Calculated properties

Calculations on LiSrAs (space group P4/nmm, no. 129) with DFT-PBEsol yield a mean electron effective mass of 0.18 m_e.

Calculations on RhSn2 (space group I4/mcm) with DFT-PBEsol yield a lowest optical phonon at the zone centre (negative if imaginary) of 91.57 cm⁻¹.

With DFT-PBEsol, we obtain for Mg$_3$ZnS$_3$Te (space group Pm, no. 6) a formation energy of -1.13 eV/atom.

With DFT-HSE06, we obtain for lutetium oxysulfide (Lu$_2$O$_2$S) (space group P6$_3$/mmc, no. 194) a calculated band gap of 4.08 eV. In the lab, Lu2O2S (P-3m1) shows a band gap of 4.48 eV (powder, diffuse reflectance).

With SevenNet-l3i5+D3(BJ) (machine-learned potential), we obtain for NbRhPb (space group F-43m) (remark: without LO-TO splitting) a highest zone-center phonon frequency of 159 cm-1.

With DFT-PBEsol, we obtain for RuRh$_2$Pd (space group P4/mmm, no. 123) a bulk modulus of 276 GPa.

With DFT-r2SCAN, we obtain for NaFe2IO6 (space group R3) a hole mass (harmonic mean over directions) of 1.500 m_e and a largest spin moment on one atom of 3.886 μB.

With DFT (LDA), we obtain for Al1 Li1 Se2 (space group I-42d) a volume of 22.2 Å³/atom.

Calculations on MgCd$_3$SeTe$_3$ (space group Pm, no. 6) with optB88-vdW yield a hole mass (harmonic mean over directions) of 0.196 m_e.

With WC, we obtain for wurtzite gallium nitride (space group P6$_3$mc, no. 186) (uniaxially strained by -1.2% along [1$\bar{1}$00]) a calculated band gap of 1.88 eV. Experimentally, unstrained GaN (P63mc) has a band gap of 3.4 eV (bulk).

Calculations on Ti$_2$VMoC$_4$ (space group P2/m, no. 10) with DFT-r2SCAN yield a mean distance from the V site to its 6 nearest neighbours of 2.118 Å.

Calculations on BaSrSnGe (space group Amm2, no. 38) with DFT-r2SCAN yield a density of states within about 0.2 eV of the Fermi level of 0.303 states/eV per atom, a mean Fermi velocity of 4.214 10⁵ m/s, a Drude plasma energy (mean over directions) of 2.224 eV and a resistivity times mean free path, ρλ (mean over directions) of 51.25 10⁻¹⁶ Ω m².

Calculations on Ba$_3$Ca (space group Fm$\bar{3}$m, no. 225) with DFT-PBEsol yield an electron-phonon coupling constant λ of 0.521 and an electrons' mean free path at 300 K of 3.630 nm.

Calculations on Sr$_2$AgAs (space group R$\bar{3}$m, no. 166) with PET-OMat-S (machine-learned potential) yield a bulk modulus of 24 GPa.

With DFT-r2SCAN, we obtain for Na$_2$CdSiSe$_4$ (space group I$\bar{4}$2m, no. 121) a mean electron effective mass of 0.23 m_e.

Calculations on Pt$_5$Ga (space group C2/m, no. 12) with DFT-r2SCAN yield a formation energy of -0.27 eV/atom.

Calculations on CsRbThBaS$_4$ (space group P2/m, no. 10) with mBEEF yield a formation energy of -2.02 eV/atom.

With DFT-r2SCAN, we obtain for Ba$_2$Au$_2$Sn (space group Immm, no. 71) (+3% biaxial (100) strain at constant perpendicular cell length) a density of states within about 0.2 eV of the Fermi level of 0.318 states/eV per atom, an energy relative to the unstrained cell of 15.08 meV/atom and a mean in-plane stress, positive in tension of 2.483 GPa.

With SevenNet-l3i5 (machine-learned potential), we obtain for ScV$_2$Ga$_4$ (space group I4/mmm, no. 139) a formation energy of -0.41 eV/atom.

Calculations on HgMn$_3$S$_2$Te$_2$ (space group Cm, no. 8) with PET-OMat-S (machine-learned potential) (remark: doubtful) yield a formation energy of -0.26 eV/atom.

With DFT-HSE06, we obtain for chalcopyrite AGSe a calculated smallest direct gap of 1.389 eV. Experimentally, it has a band gap of 1.7 eV (optical absorption edge).

Calculations on HgBe3S2Se2 (space group Cmm2) with r²SCAN+D3(BJ) (remark: doubtful: it includes the strain energy of another functional's geometry) yield a formation energy of -0.79 eV/atom.

With SOGGA11, we obtain for MoPt$_5$ (space group Cmmm, no. 65) a density of states within about 0.2 eV of the Fermi level of 1.087 states/eV per atom.

Calculations on SnCdSeTe (space group P4mm, no. 99) with DFT-PBEsol yield a density of 6.744 g/cm³, a mean distance to the nearest neighbour of 2.851 Å, a lattice constant a of 4.163 Å, a lattice constant c of 6.219 Å and a mean distance from the Cd site to its first shell of neighbours of 2.742 Å.